formula  space group  case  experiment  functional  remark  result
ceria (CeO2)  Fm-3m  Nb substituting for Ce, 1 in 8  undoped CeO2 (Fm-3m): band gap = 3.2 eV (bulk)  r2SCAN meta-GGA  -  calculated widest gap near the Fermi level 2.269 eV; calculated gap between filled and empty levels 0.000 eV
Sn5S9Se  P3m1  In_{Sn} (site 5 of 5), 1 out of 15  -  HSE06+D3(BJ)  doubtful: the run may have ended in a false, metastable or unconverged electronic or spin state  calculated widest gap near the Fermi level 1.563 eV; calculated gap between filled and empty levels 0.000 eV
Hg2SiTe4  I-4  Zn_{Hg} (site 2 of 2), 1 out of 10  -  DD-r²SCANH  -  calculated widest gap near the Fermi level 1.335 eV; calculated gap between filled and empty levels 1.335 eV
Be2ZnTe3  Cc  Cu substituting for Zn, 1 in 6  -  HSE06 hybrid DFT  -  calculated widest gap near the Fermi level 2.582 eV; calculated gap between filled and empty levels 0.000 eV
MgZnO2  P-4m2  neutral Mg-on-Zn antisite, 32-atom cell  MgZnO2 (alloy, P63mc): band gap = 4.5 eV (film)  HSE06 hybrid DFT  -  calculated widest gap near the Fermi level 3.609 eV; calculated gap between filled and empty levels 3.609 eV
hexagonal ZnTe  P63mc  Hf_{Zn}, 1 out of 18  ZnTe (P63mc): band gap = 2.3 eV (nanostructure, micro-photoluminescence of single nanowires at room temperature)  DFT-LDA  doubtful: the moment doesn't fit the electron count, so bands are partly filled on this k-mesh  calculated widest gap near the Fermi level 1.177 eV; calculated gap between filled and empty levels 0.000 eV
MnBi2Se4 (manganese bismuth selenide)  I41/amd  neutral H_{i}, supercell of 28 atoms  -  GGA-PBEsol  -  calculated widest gap near the Fermi level 0.607 eV; calculated gap between filled and empty levels 0.607 eV
Ag2Cr2O7  P-1  -  -  vdW-DF3-opt2  doubtful: a label or description may not fit the structure that was computed  calculated widest gap near the Fermi level 1.372 eV; calculated gap between filled and empty levels 1.372 eV
SrBiO3 (strontium bismuth oxide)  R3  neutral Va_{Sr} (site 2 of 2), supercell of 30 atoms  -  TM  doubtful: the moment doesn't fit the electron count, so bands are partly filled on this k-mesh  calculated widest gap near the Fermi level 1.097 eV; calculated gap between filled and empty levels 0.000 eV
Y2C3N6  C2/m  Be_{C} (site 2 of 2), 1 out of 9  -  HSE06 hybrid DFT  doubtful: the run may have ended in a false, metastable or unconverged electronic or spin state  calculated widest gap near the Fermi level 1.705 eV; calculated gap between filled and empty levels 1.705 eV; net spin moment of the cell 2 μB; largest spin moment on one atom 0.659 μB
Na2PdSe2  Cmc21  Cl substituting for Se (site 2 of 2), 8.33% Cl  -  HSE06 hybrid DFT  -  calculated widest gap near the Fermi level 0.853 eV; calculated gap between filled and empty levels 0.303 eV; net spin moment of the cell 1 μB; largest spin moment on one atom 0.315 μB
Ga2SeS  Cm  neutral Ga-on-Se antisite (site 2 of 3), 36-atom cell  -  r²SCAN+D3(BJ)  -  calculated widest gap near the Fermi level 0.920 eV; calculated gap between filled and empty levels 0.000 eV
Cd4Zn2STe5  Cm  P_{Te} (site 1 of 5), 1 out of 15  -  HSE06 hybrid DFT  -  calculated widest gap near the Fermi level 1.412 eV; calculated gap between filled and empty levels 0.000 eV
Al5Sb3Te3  Pmm2  neutral Al vacancy (next to 4 Sb), 44-atom cell  -  HSE06 hybrid DFT  -  calculated widest gap near the Fermi level 1.312 eV; calculated gap between filled and empty levels 0.000 eV
monoclinic WO3  P21/c  -  band gap = 2.7 eV (n-type)  HSE06 hybrid DFT  doubtful  calculated widest gap near the Fermi level 2.897 eV; calculated gap between filled and empty levels 2.897 eV
LiNbO3-type MgTiO3  R3c  Ag substituting for Mg, 1 in 8  undoped MgTiO3 (geikielite, R-3): band gap = 3.7 eV  r2SCAN meta-GGA  -  calculated widest gap near the Fermi level 2.357 eV; calculated gap between filled and empty levels 0.000 eV
eldfellite (NaFeS2O8)  -  neutral Va_{S}, supercell of 36 atoms  -  DD-PBE0  not the ground state  calculated widest gap near the Fermi level 3.483 eV; calculated gap between filled and empty levels 3.483 eV; net spin moment of the cell 15 μB; largest spin moment on one atom 4.196 μB
Cu2HgSiS4  Pmn21  Cr_{Hg}, 1 out of 4  -  optB88-vdW  -  calculated widest gap near the Fermi level 0.478 eV; calculated gap between filled and empty levels 0.075 eV
Sr2FeTaO6 (strontium iron tantalum oxide)  Fm-3m  N_{O}, 1 out of 24  Sr2FeTaO6 (alloy, Pnma): band gap = 2.08 eV (nanostructure, diffuse reflectance)  r2SCAN meta-GGA  not the ground state  calculated widest gap near the Fermi level 0.374 eV; calculated gap between filled and empty levels 0.374 eV
W2SeTe3  -  two-dimensional crystal  -  HSEsol  -  calculated widest gap near the Fermi level 1.595 eV; calculated gap between filled and empty levels 1.595 eV
Hf3PtS8  -  neutral Pt-on-Hf antisite (site 1 of 2) in a sheet, 36-atom cell  -  HISS  -  calculated widest gap near the Fermi level 2.482 eV; calculated gap between filled and empty levels 2.482 eV
Be3ZnS3Se  R3m  Te substituting for Se, 1 in 4  -  GGA-PBEsol  -  calculated widest gap near the Fermi level 0.831 eV; calculated gap between filled and empty levels 0.831 eV
chalcopyrite CdSiAs2  I-42d  Au substituting for Cd, 1 in 10  undoped CdSiAs2 (I-42d): band gap = 1.52 eV  vdW-DF-cx  -  calculated widest gap near the Fermi level 0.342 eV; calculated gap between filled and empty levels 0.000 eV
InGa3PAs3  Pmm2  neutral Va_{P}, supercell of 32 atoms  -  HSE06 hybrid DFT  -  calculated widest gap near the Fermi level 0.682 eV; calculated gap between filled and empty levels 0.000 eV; net spin moment of the cell 1 μB; largest spin moment on one atom 0.112 μB